Calculated properties

PBE0@PBE run on GaLaBaO4(100) (I4mm, #107), d_slab = 6.0 Å finished: calculated band gap = 3.2 eV
LDA run on SnSi2Ge3 (Imm2), (010) surface, 12.1 Å film, hydrogen-capped finished: calculated band gap = 0.6 eV
HSE06 run on ordered PbSe0.5Te0.5 (R-3m, #166) finished: calculated band gap = 0.9 eV; vs experimental value: PbSe0.5Te0.5 (alloy, Fm-3m): band gap 0.3 eV (300 K, optical gap)
PBE run on PbYPS(110) (P4/mmm, #123), d_slab = 11.5 Å finished: calculated band gap = 0.0 eV
SCAN run on Al8CuRh2Co (Cmmm, #65) finished: calculated band gap = 0.0 eV
vdW-DF-cx run on BiSbSeTe2, ultrathin sheet finished: calculated band gap = 0.7 eV
LDA run on β-diniobium nitride(11-20) (P-31m, #162), d_slab = 5.2 Å finished: calculated band gap = 0.0 eV; vs experimental value: bulk Nb2N (phase not stated): band gap 0 eV (a metal, no gap)
PBE run on rutile TiO2 (P42/mnm), (001) surface, 7.4 Å film finished: calculated band gap = 1.5 eV; vs experimental value: bulk TiO2 (rutile, P42/mnm): band gap 3.0 eV
rSCAN run on HfTiCo3GeSi3 (Pm) finished: calculated band gap = 0.0 eV
vdW-DF-cx run on ordered Ta0.5Nb0.5N(10-10) (P-3m1, #164), d_slab = 10.0 Å finished: calculated band gap = 0.0 eV
HSE06@PBE run on Cs2SnBr5Cl (I4mm) finished: calculated band gap = 2.5 eV
PBE0@PBE run on Al4GaP3As2(100) (Imm2, #44), d_slab = 5.9 Å finished: calculated band gap = 1.7 eV